DFT results

- 4H-Ge (P6_3/mmc), (0001) biaxial strain, ε = -3%: PET-OMAD-S (machine-learned potential) (remark: without LO-TO splitting) highest phonon wavenumber at q = 0 (without LO–TO splitting) 299 1/cm; vs observed: unstrained Ge (diamond, Fd-3m): highest zone-centre phonon 300.7 cm⁻¹ (single crystal, 298 K, Raman scattering)
- ScAlB2N4 (Pm), -2% strain applied along the [001] axis: SevenNet-0 (machine-learned potential) strain energy Es 3.050 meV per atom, tension-positive uniaxial stress -5.624 GPa
- HfZrTiO6 (P3m1): DFT-PBE electron effective mass m* 2.00 m₀
- Ti2HfCN2 (Immm), -1.6% biaxial strain in the (100) plane: DFT-PBEsol a-axis length 3.095 angstrom, unit-cell edge length b 4.320 angstrom, cell parameter along the c axis 9.023 angstrom, density 8.651 g/cc, average nearest-neighbor distance 2.147 angstrom, shortest center-to-vertex distance in the N coordination polyhedron 2.149 angstrom
- ordered Sn0.5Si0.5O2 (I-4m2): DFT-PBE hole effective mass (harmonic mean over directions) 2.815 m₀, modulus of rigidity (Hill average) 66.98 GPa, Hill-averaged Young's modulus 176.4 GPa, C11 242.6 GPa, C12 99.79 GPa
- antiperovskite Sc3InN (Pm-3m), -1.5% biaxial strain in the (001) plane: DFT-PBE volume per atom 17.4 Å^3/atom; vs observed: unstrained Sc3InN (Pm-3m): volume 17.60 Å³/atom (diffraction)
- ZrNbO4 (P4/mmm), +3.38% [110]/[001] shear strain: DFT-PBE density of electronic states g(E) within roughly 0.2 eV on either side of the Fermi level 0.723 states/eV per atom
- ordered Mg0.5Zn0.5O (Cm), +1.5% biaxial strain in (001), no Poisson relaxation: DFT-PBEsol average nearest-neighbor distance 1.988 angstrom, shortest center-to-vertex distance in the O coordination polyhedron 1.982 angstrom, maximum first-shell O–neighbour separation r_max 2.014 angstrom
- CdHgSTe (R3m), at p = 0.5 GPa: DFT-PBEsol a-axis length 4.352 angstrom, cell parameter along the c axis 21.39 angstrom, density 6.711 g/cc, average nearest-neighbor distance 2.590 angstrom, shortest center-to-vertex distance in the Hg coordination polyhedron 2.612 angstrom, maximum first-shell Hg–neighbour separation r_max 2.798 angstrom
- In2Ga2SSe3 (P3m1): HSE06@PBE calculated band gap 1.22 eV
- InSc5N6 (Cm): PET-MAD-S 1.6 (machine-learned potential) incompressibility 154 GPa
- YCdInO4 (R3m): DFT (LDA) volume per atom 14.6 Å^3/atom
- wurtzite Si0.5Ge0.5, (10-10) biaxial strain, ε = +2.4%: PW91 frequency of the lowest Γ-point optical mode (negative values denote imaginary frequencies) 75.31 1/cm
- trigonal Te (P3_221), -3% strain applied along the [1-100] axis: PET-OMat-S+D3(BJ) (machine-learned potential) frequency of the lowest Γ-point optical mode (negative values denote imaginary frequencies) 78.82 1/cm
- NbCoB (P-62m): DFT-PBEsol (remark: doubtful) spin polarisation in the vicinity of the Fermi level 10.80 %, largest local magnetic moment (spin contribution) 0.189 Bohr magnetons
- ReSeO6 (P6/mmm): TPSS (remark: doubtful: it includes the strain energy of another functional's geometry) formation energy -0.75 eV per atom
- TiAgAl2 (P4/mmm): DFT-r2SCAN volume per atom 15.9 Å^3/atom
- In2GaP2Sb (P3m1): DFT (LDA) density of electronic states g(E) within roughly 0.2 eV on either side of the Fermi level 0.085 states/eV per atom
- Pb2MgSn2Te5 (P4mm): DFT-r2SCAN formation energy -0.24 eV per atom
- B1 GeC: PET-OMat-S (machine-learned potential) (remark: doubtful: it includes the strain energy of another functional's geometry) total energy with respect to the P63/mmc structure 382.2 meV per atom
- Tl2IBr (P4/mmm): DFT (LDA) incompressibility 28 GPa
- rhombohedral Bi2Se3 (R-3m), (0001) biaxial strain, ε = +1%: PBE+D3(BJ) frequency of the lowest Γ-point optical mode (negative values denote imaginary frequencies) 43.24 1/cm
- Ti4C3N (R-3m): DFT-PBE a-axis length 3.051 angstrom, cell parameter along the c axis 29.87 angstrom, density 4.995 g/cc, average nearest-neighbor distance 2.140 angstrom
- SnCSi6 (R3m): DFT (LDA) (remark: doubtful) density of electronic states g(E) within roughly 0.2 eV on either side of the Fermi level 0.067 states/eV per atom
- ilmenite-type MnSnO3 (R-3), -0.75% strain applied along the [1-100] axis: rigid-ion Morse (force field) volume per atom 12.1 Å^3/atom; vs observed: unstrained MnSnO3 (R-3): volume 12.02 Å³/atom (diffraction)
- TaCo2Al (P4/mmm): SevenNet-0 (machine-learned potential) modulus of rigidity (Hill average) 36.84 GPa, Hill-averaged Young's modulus 103.7 GPa, C11 222.5 GPa, C12 157.2 GPa, C13 171.0 GPa, C33 240.7 GPa
- Pb5CdTe6 (C2/m), -2% strain applied along the [100] axis: PET-MAD-S 1.6 (machine-learned potential) volume per atom 33.7 Å^3/atom
- MnSe (I-4m2): WC magnetization M 0.00 μB per atom
- Hf4Co7Ge6 (Im-3m): DFT-PBEsol volume per atom 13.7 Å^3/atom
- Li2TaVO6 (R3): DFT-PBE hole effective mass (harmonic mean over directions) 2.167 m₀
- In4Ga3AlN8 (Pm), +1.5% [001]/[010] shear strain: PET-OMat-S+D3(BJ) (machine-learned potential) strain energy Es 0.637 meV per atom, shear component of the stress tensor 0.990 GPa
- TaAsCl (P-6m2), ordered P-6m2 structure with 33% unlike-atom pairs: DFT (LDA) density of electronic states g(E) within roughly 0.4 eV on either side of the Fermi level 0.480 states/eV per atom